First-principles data

| Formula | Symmetry | Case | Method | Remark | Result | measured |
|---|---|---|---|---|---|---|
| marcasite LiO2 | Pnnm | (101) surface | r²SCAN | - | ionization energy 4.56 eV | - |
| monoclinic Cu$_{5}$MgO$_{8}$ | P2$_{1}$/c | - | r²SCAN | - | volume per atom 10.1 Å3/atom | - |
| MoCoSi | Cmcm | - | r²SCAN | - | net spin moment 0.00 μB per atom | - |
| Pd5Ag2Si3 | P1 | - | r²SCAN | - | formation enthalpy -0.48 eV atom⁻¹ | - |
| Cm6NiSi2 | P-62m | - | r²SCAN | - | theoretical density 11.72 g/cm³; energy relative to competing phases 60 meV per atom; cohesive energy per atom 4.48 eV atom⁻¹; electronic density of states at the Fermi level N(E$_{F}$) 0.88 per eV per atom | - |
| monoclinic MnPd(10$\bar{1}$) | P2$_{1}$/c | - | r²SCAN | - | workfunction 4.45 eV | - |
| orthorhombic NiPd$_{6}$Se$_{4}$ | P2$_{1}$2$_{1}$2 | - | linear response in PBEsol | - | λ$_{ep}$ 0.40 | - |
| orthorhombic Cu$_{5}$Ga$_{3}$(010) | Pmm2 | - | PBEsol | - | surface energy per unit area 1.14 J m-2 | - |
| tetragonal NbO$_{5}$V | P4$_{2}$/m | - | DD-r²SCANH with spin-orbit coupling | - | computed E$_{gap}$ 3.78 eV | - |
| orthorhombic Ba$_{2}$Ir$_{5}$Ni$_{3}$ | Pmc2$_{1}$ | - | r²SCAN | the magnetic order is undecided | net spin moment 0.11 μB per atom | - |
| tetragonal B$_{2}$FeRh$_{4}$Sc$_{2}$Si | P4/mbm | - | r²SCAN | - | theoretical density 8.17 g/cm³; energy relative to competing phases -4 meV per atom; cohesive energy per atom 6.04 eV atom⁻¹; electronic density of states at the Fermi level N(E$_{F}$) 0.17 per eV per atom | - |
| triclinic Ni$_{3}$O$_{5}$Ti | P$\bar{1}$ | - | r²SCAN+U | - | maximum local magnetic moment 1.68 μ_B; magnetization 0.00 T; energy of the lowest non-ferromagnetic order relative to the ferromagnetic state -75 meV per magnetic atom | - |
| orthorhombic F$_{5}$GaNi | C222$_{1}$ | - | r²SCAN+U | - | volume per atom 11.0 Å3/atom | - |
| tetragonal FeRe | P4/nmm | - | r²SCAN | - | maximum local magnetic moment 2.76 μ_B; magnetization 1.20 T; magnitude of the spin polarization at the Fermi level 0.00 %; energy of the lowest non-ferromagnetic order relative to the ferromagnetic state 13 meV per magnetic atom | - |
| Th2BeSi | Pmmm | - | r²SCAN | - | modulus of rigidity (G) 57 GPa; modulus of elasticity in tension 140 GPa | - |
| Al9P | Pm | - | r²SCAN | - | net spin moment 0.00 μB per atom | - |
| Nb3In6Si | C2/m | - | r²SCAN | - | volume per atom 22.8 Å3/atom | - |
| monoclinic F$_{7}$Fe$_{3}$O | P2/m | - | r²SCAN+U | - | modulus of rigidity (G) 48 GPa; modulus of elasticity in tension 126 GPa | - |
| tetragonal AuCu$_{4}$O$_{4}$P | I4/m | - | r²SCAN+rVV10 | - | theoretical density 6.34 g/cm³; energy relative to competing phases 418 meV per atom; cohesive energy per atom 4.23 eV atom⁻¹; electronic density of states at the Fermi level N(E$_{F}$) 0.44 per eV per atom | - |
| monoclinic AlNaTe$_{2}$(001) | C2/m | - | r²SCAN | - | surface energy per unit area 0.10 J m-2 | - |
| orthorhombic strontium phosphide | Pnma | spin polarisation off | r²SCAN | - | theoretical density 3.57 g/cm³; cohesive energy per atom 3.70 eV atom⁻¹ | Sr3P2 (phase not stated): density = 2.68 g/cm³ |
| Ti3VN5 | Cm | double counting: following, bands: r2scan, kelvin: 600 | r²SCAN+DMFT at 600 K | - | proportion of states on the magnetic ions at the poorer edge of the DMFT band gap, defined as 0 if the gap is absent or set by a broad band 0.00 % | - |
| tetragonal magnesium molybdate | P$\bar{4}$2$_{1}$m | spin polarisation off | r²SCAN+U | - | computed E$_{gap}$ 2.16 eV | MgMoO4 (C2/m): optical gap = 4.97 eV (the energy at which the edge's Urbach tails converge, from 100 to 500 K, by optical absorption, on a single crystal) |
| cubic F$_{6}$HfV(100) | Fm$\bar{3}$m | - | r²SCAN | - | surface energy per unit area 0.47 J m-2 | - |
| trigonal CrHo$_{2}$O$_{2}$S$_{4}$ | P$\bar{3}$m1 | - | r²SCAN+rVV10 | - | formation enthalpy -2.25 eV atom⁻¹ | - |
| trigonal CaCo$_{5}$Mn$_{2}$ | P$\bar{3}$m1 | - | r²SCAN | - | theoretical density 5.93 g/cm³; energy relative to competing phases 76 meV per atom; cohesive energy per atom 4.06 eV atom⁻¹; electronic density of states at the Fermi level N(E$_{F}$) 0.59 per eV per atom | - |
| tetragonal Co$_{3}$MoN$_{4}$ | I$\bar{4}$2m | - | r²SCAN+DMFT at 600 K with a fixed double counting | - | proportion of states on the magnetic ions at the poorer edge of the DMFT band gap, defined as 0 if the gap is absent or set by a broad band 0.00 % | - |
| Ni3Pd4Cu | P4mm | - | r²SCAN | - | formation enthalpy -0.02 eV atom⁻¹ | - |
| monoclinic Be$_{2}$H$_{6}$Mg | P2$_{1}$/c | - | r²SCAN | - | theoretical density 0.99 g/cm³; energy relative to competing phases 12 meV per atom; cohesive energy per atom 2.73 eV atom⁻¹ | - |
| beta-FeSe | P4/nmm | - | r²SCAN+rVV10 | - | net spin moment 0.00 μB per atom | - |
| monoclinic As$_{4}$La$_{2}$Sr$_{3}$ | P2$_{1}$/c | - | r²SCAN | - | theoretical density 5.19 g/cm³; energy relative to competing phases 44 meV per atom; cohesive energy per atom 4.28 eV atom⁻¹ | - |
| tetragonal Co$_{3}$Cu$_{4}$NiPdPt | P4/mmm | - | r²SCAN | - | theoretical density 10.98 g/cm³; energy relative to competing phases 28 meV per atom; cohesive energy per atom 4.49 eV atom⁻¹; electronic density of states at the Fermi level N(E$_{F}$) 0.57 per eV per atom | - |